RbLiSO4 (P21/c): calculated and measured properties

Volume
- expt.: 15.06 Å³/atom (diffraction)
- expt.: 15.01 Å³/atom (diffraction)
- calculated, r2SCAN: 15.01 Å³/atom